At the DFT-r2SCAN level, Ga<sub>6</sub>N<sub>3</sub>P<sub>2</sub>As [P3m1, No. 156] ((0001) plane strained biaxially by +2.4%, remaining dimensions unchanged) shows an avg. NN distance r<sub>NN</sub> of 2.110 angstrom, a shortest As nearest-neighbour distance of 2.359 angstrom and a d<sub>max</sub> from As to its first coordination shell of 2.485 angstrom. According to SCAN, PtNi3Si4 [Pm] (+1% biaxial strain in the (001) plane, other dimensions held) has a calculated E<sub>gap</sub> of 0.00 eV. According to DFT (LDA), TaVRu<sub>2</sub> [P4/mmm, No. 123] ((001) plane strained biaxially by -0.75%) has an average DOS within approximately ±0.2 eV of the Fermi level of 0.931 states/eV per atom and a mean Fermi velocity ⟨v<sub>F</sub>⟩ of 3.634 10⁵ m/s. According to GW (G0W0 from PBE), Ga2B2N3As [Pmm2] (at 8 GPa) has a calculated smallest direct gap of 1.492 eV. At the DFT-PBEsol level, TaNbO<sub>5</sub> [P1, No. 1] (ordered P1 structure with 67% unlike-atom pairs) (remark: doubtful: the cells may differ in a second way, such as a distortion that only some of them made, so their differences needn't come from the stated change) shows a calculated E<sub>gap</sub> of 2.07 eV. According to SevenNet-l3i5 (machine-learned potential), Cr<sub>3</sub>Fe<sub>3</sub>Ge<sub>2</sub> [Amm2, No. 38] (remark: without LO-TO splitting) has a highest phonon wavenumber at q = 0 (without LO–TO splitting) of 295 cm-1. According to DFT-PBE, K<sub>4</sub>ZnP<sub>2</sub> [R-3m, No. 166] ((0001) plane strained biaxially by +0.5%) has an out-of-plane strain normal to (0001) of -0.173 %. According to MACE-MPA-0 (machine-learned potential), Li<sub>2</sub>CdSnGa<sub>2</sub> [R3m, No. 160] has an incompressibility of 35 GPa. At the DFT-PBEsol level, rhombohedral InGaAl2P4 [R3m] shows a formation energy from the elements of -0.42 eV atom⁻¹. According to PBE+D3(BJ), AuGaSeTe [P-6m2, No. 187] (in the InGaSeTe lattice) has an avg. NN distance r<sub>NN</sub> of 2.522 angstrom and a mean distance d<sub>avg</sub> of the 4 nearest atoms from the Au site of 2.571 angstrom. At the DFT (LDA) level, Li3Cr2Zn3 [P4mm] (+1% biaxial strain in the (001) plane) shows an average DOS within approximately ±0.2 eV of the Fermi level of 0.533 states/eV per atom, a spin polarization around the Fermi energy of -17.57 % and a max. atomic spin moment m<sub>s</sub> of 3.788 μB. At the PBE+D3(BJ) level, Al4TeSeS2 [P3m1] (on the lattice of Ga4TeSeS2) shows an incompressibility of 33 GPa. According to MACE-MPA-0 (machine-learned potential), Zn<sub>3</sub>InGaO<sub>6</sub> [R3m, No. 160] has a formation energy from the elements of -1.71 eV atom⁻¹. According to DFT-PBE, InAl3O6 [R3] (+1.5% biaxial strain in the (10-10) plane, other dimensions held) has a conduction-band effective mass of 0.33 m₀. At the PET-OMat-S (machine-learned potential) level, In3Ga2Sb3As2 [Imm2] shows a minimum optical phonon frequency ω<sub>min</sub> at the Γ point (imaginary modes negative) of 34.21 cm-1. According to PET-OMat-S (machine-learned potential), a sheet of AlBN2 has a minimum optical phonon frequency ω<sub>min</sub> at the Γ point (imaginary modes negative) of 195.7 cm-1. At the SevenNet-l3i5 (machine-learned potential) level, Ge<sub>2</sub>Bi<sub>2</sub>Te<sub>5</sub> [Cm, No. 8] (-1% [010] uniaxial strain) shows a volume per atom of 33.4 Å³/atom. According to DFT-PBEsol, LaSb<sub>2</sub>FeO<sub>6</sub> [R3, No. 146] has a directional harmonic mean hole mass ⟨1/m<sub>h</sub>*⟩⁻¹ of 2.902 m₀ and a max. atomic spin moment m<sub>s</sub> of 3.914 μB. According to DFT-PBEsol, AuCrO<sub>2</sub> [R-3m, No. 166] (in the AgCrO<sub>2</sub> lattice) has a max. atomic spin moment m<sub>s</sub> of 2.858 μB. At the PW91 level, Cs4I3Br [Im-3m] shows a volume per atom of 48.6 Å³/atom. At the DFT-r2SCAN level, HfSnGe<sub>4</sub>Si<sub>2</sub>O<sub>16</sub> [Cm, No. 8] ((100) plane strained biaxially by -2%) shows a volume per atom of 9.4 Å³/atom. At the DFT-HSE06 level, Li<sub>3</sub>CaMnN<sub>3</sub> [R-3, No. 148] shows a calculated E<sub>gap</sub> of 2.71 eV. As measured, it has a band gap of 1.19 eV (powder, diffuse reflectance). According to DFT-PBEsol, ordered Ba<sub>0.5</sub>Sr<sub>0.5</sub>Au<sub>5</sub> [P6/mmm, No. 191] (-0.8% [0001] uniaxial strain) (remark: doubtful: the k-mesh, or the interpolation on it, may be too coarse) has an a-axis lattice constant of 5.652 angstrom, a lattice parameter c of 9.100 angstrom, an avg. NN distance r<sub>NN</sub> of 2.872 angstrom, a shortest Au nearest-neighbour distance of 2.790 angstrom and a d<sub>max</sub> from Au to its first coordination shell of 2.826 angstrom. According to PET-OMAD-S (machine-learned potential), CrB-type SrSi [Cmcm] (+2.4% biaxial strain in the (100) plane) has an energy difference ΔE with respect to the unstrained lattice of 7.977 meV atom⁻¹ and a half-trace of the in-plane stress tensor (compression negative) of 1.849 GPa. According to PBE+D3(BJ), VPtTe<sub>4</sub> [P2/m, No. 10] has an average DOS within approximately ±0.2 eV of the Fermi level of 0.580 states/eV per atom, a spin polarization around the Fermi energy of 45.21 % and a max. atomic spin moment m<sub>s</sub> of 1.611 μB. According to DFT-PBEsol, NaNbSe<sub>2</sub> [P6<sub>3</sub>/mmc, No. 194] ((0001) plane strained biaxially by +2.4%) has a directional harmonic mean hole mass ⟨1/m<sub>h</sub>*⟩⁻¹ of 0.697 m₀, an energy difference ΔE with respect to the unstrained lattice of 10.24 meV atom⁻¹ and a half-trace of the in-plane stress tensor (compression negative) of 3.526 GPa. At the optB88-vdW level, Cu<sub>2</sub>ZnZrS<sub>4</sub> [I-42m, No. 121] (remark: doubtful: it includes the strain energy of another functional's geometry) shows a formation energy from the elements of -0.95 eV atom⁻¹. According to DFT-PBEsol, BaSnZr<sub>2</sub>O<sub>6</sub> [Pmm2, No. 25] ((001) plane strained biaxially by +0.5%) has a volume per atom of 14.6 Å³/atom. According to optB88-vdW, GeO2 [C2/c] has a conduction-band effective mass of 0.45 m₀. According to DFT-PBE, In<sub>3</sub>GaP<sub>2</sub>As<sub>2</sub> [Cm, No. 8] ((010) plane strained biaxially by +1.6%) has a d<sub>max</sub> from As to its first coordination shell of 2.694 angstrom and an out-of-plane strain normal to (010) of -0.943 %. At the DFT-r2SCAN level, VTiSi<sub>2</sub> [Cmmm, No. 65] (-1.5% [001] uniaxial strain) shows an a-axis lattice constant of 3.486 angstrom, a lattice parameter b of 4.242 angstrom, a lattice parameter c of 7.321 angstrom, a density of 4.754 g cm⁻³, an avg. NN distance r<sub>NN</sub> of 2.502 angstrom and a shortest Si nearest-neighbour distance of 2.476 angstrom. At the DFT-PBE level, Hf2Mo [P-3m1] (at 1 GPa) shows an a-axis lattice constant of 3.156 angstrom, a lattice parameter c of 14.13 angstrom, a density of 12.34 g cm⁻³, an avg. NN distance r<sub>NN</sub> of 2.882 angstrom and a mean distance d<sub>avg</sub> of the 3 nearest atoms from the Mo site of 2.584 angstrom.